Computed values

Q: What does WC give for Mn2CoAl (space group F-43m) (-0.5% uniaxial strain along [001])?
A: The net moment is 1.86 μB per atom.
As measured, Mn2CoAl (F-43m) has a net moment of 0.482 μB/atom (on a polycrystal).

Task: estimate the r2SCAN result for HfTiSi (space group P4/nmm).
Answer: resistivity times mean free path, ρλ (along c) 21.86 10⁻¹⁶ Ω m²

Q: What does HSE06 give for ordered CuAl0.5Ga0.5Se2 (space group I-4) (remark: without LO-TO splitting)?
A: The top optical phonon is 353 cm⁻¹.

Task: estimate the MS-B86bl result for ordered GaTe0.25Se0.75 (space group Pm).
Answer: hole mass (harmonic mean over directions) 0.199 m_e

Q: What does PBEsol give for ordered PbHf0.5Zr0.5O3 (space group Imm2)?
A: The energy of formation is -2.50 eV per atom.

Q: What does BEEF-vdW give for BAl3P3As (space group Pmm2)?
A: The calculated smallest direct gap is 0.984 eV.

Q: What does HSE06 give for Si3Ge2C (space group Imm2)?
A: The energy of formation is 0.17 eV per atom.

Q: What does LDA give for spinel Ge3N4 (+2% uniaxial strain along [001])?
A: The volume is 9.9 Å³ per atom.